Simulation summary

tetragonal AgCd2InSe4 in No. 121, neutral vacant cadmium site (Vac_Cd) | r²SCAN+rVV10 | vacancy-induced Δμ_tot: 0.00 μ_B
K2(NO2)(NO3) in P1 | r²SCAN | formation energy: -1.0 eV atom⁻¹
orthorhombic YInN2 in No. 51 | r²SCAN | density ρ: 6.04 g cm⁻³ | decomposition energy ΔEd (compound minus competing phases): 109 meV/atom | E_coh: 4.94 eV atom⁻¹
BaHfN2 in P4/nmm | PBEsol | atomic volume: 18 A^3/atom
cubic Sc3Ni6Zn2 in No. 229 | r²SCAN+rVV10 | elongation of the equilibrium crystal shape: 1 | flatness of the equilibrium crystal shape: 1 | weighted surface energy of the Wulff shape: 2.008 J/m² | formation energy at a particle size of 5 nm: -0.235 eV atom⁻¹ | equilibrium morphology sphericity: 0.95
Li2ZrN2 in P-3m1 | HSE06 | calculated minimum direct band gap: 3.59 eV | calculated energy gap including spin-orbit interaction: 2.80 eV | density ρ: 4.42 g cm⁻³ | decomposition energy ΔEd (compound minus competing phases): -115 meV/atom
Li4Hf2Si3O12 in R-3c | r²SCAN | formation energy: -3.0 eV atom⁻¹
MgCu2-type BaPd2 | r²SCAN | density ρ: 9.04 g cm⁻³ | decomposition energy ΔEd (compound minus competing phases): -73 meV/atom | E_coh: 4.06 eV atom⁻¹ | DOS(EF): 0.19 per eV per atom
orthorhombic BaCu2Zn3(110) surface in No. 63 | the study of adsorption in HSE06 (starting from r²SCAN+rVV10's structures) | HSE06 adsorption energy of H: -0.508 eV
CaPb(BO3)2 in R-3, no spin | r²SCAN | atomic volume: 12 A^3/atom
orthorhombic CaPdSn2(010) surface in No. 63 | RPBE | Ead of C using RPBE: 4.045 eV | adsorption energy of CH3 calculated with the RPBE functional: 0.95 eV | RPBE ΔΔE_ads (C − CH3): 3.09 eV
tetragonal Mg2Ir5B2As(110) surface in No. 127 | r²SCAN | electron work function: 4.7 eV
tetragonal TiRh4CdIn2 in No. 139 | r²SCAN | K0: 181 GPa
cubic W3Re(111) surface in No. 223 | r²SCAN | electron work function: 4.4 eV
Ba2CaPd3O6 in Fmmm | r²SCAN | atomic volume: 16 A^3/atom; vs measured: volume 15.55 Å³/atom (diffraction)
triclinic CdGe15Si16S48 in No. 1 | r²SCAN+D4 | magnetization M: 0.0 μB/atom
Ga24Ge5O46(CO2) in P2/m | r²SCANh | magnetization M: 0.0 μB/atom
orthorhombic Ca2Rh3Sn5 in No. 36 | r²SCAN | formation energy: -0.6 eV atom⁻¹
cubic La4As3 in No. 220 | r²SCAN, harmonic | lowest optical phonon frequency ω_opt(Γ) in r2SCAN (< 0 if imaginary): 61 1/cm | highest optical phonon frequency at the Gamma point calculated with r2SCAN without LO/TO splitting: 171 1/cm | softest cell-doubling zone-boundary phonon in r2SCAN (imaginary frequencies given as negative): 47 1/cm | softest unstable phonon frequency calculated with the r2SCAN functional (negative, or 0 if there is none): 0 1/cm | highest lattice vibrational frequency from the r2SCAN meta-GGA: 171 1/cm | average phonon frequency ⟨ω⟩ calculated with r2SCAN: 108 1/cm
AgCu2TaS4 in P-42m, (001) surface | r²SCAN (remark: may be polar) | specific surface energy: 0.6 J/m²
triclinic Cs2PbO2 in No. 2 | r²SCAN+rVV10 | density ρ: 6.04 g cm⁻³ | decomposition energy ΔEd (compound minus competing phases): -15 meV/atom | E_coh: 3.48 eV atom⁻¹
LiZnPS4 in I-4, (301) surface | r²SCAN+rVV10 | specific surface energy: 0.5 J/m²
orthorhombic ScAsTe(101) surface in No. 62 | r²SCAN+rVV10 | EA (semi-local DFT): 3.99 eV | ionization potential (semilocal DFT): 4.33 eV
monoclinic ZrNb4 in No. 12 | r²SCAN | calculated energy gap: 0.0 eV
monoclinic Ag2CdSiSe3S in No. 8 | HSE06 | calculated minimum direct band gap: 1.65 eV
tetragonal Sc3Si(001) surface in No. 86 | r²SCAN | specific surface energy: 1.4 J/m²
Ho2Al3 in Fdd2, (010) surface | r²SCAN | specific surface energy: 1.4 J/m²
NbSn in P213 | r²SCAN | formation energy: -0.1 eV atom⁻¹
orthorhombic Sc6GaS4 in No. 63 | r²SCAN+rVV10 | density ρ: 3.78 g cm⁻³ | decomposition energy ΔEd (compound minus competing phases): -6 meV/atom | E_coh: 5.43 eV atom⁻¹ | DOS(EF): 0.52 per eV per atom
monoclinic HfSi2O6 in No. 15 | HSE06 with spin-orbit coupling | calculated energy gap: 7.4 eV
orthorhombic Sc2Al3 in No. 43 | r²SCAN | modulus of rigidity: 49 GPa | Young's modulus E: 122 GPa
tetragonal La3Co4B4N3 in No. 139 | r²SCAN | density ρ: 7.29 g cm⁻³ | decomposition energy ΔEd (compound minus competing phases): 43 meV/atom | E_coh: 5.84 eV atom⁻¹ | DOS(EF): 0.16 per eV per atom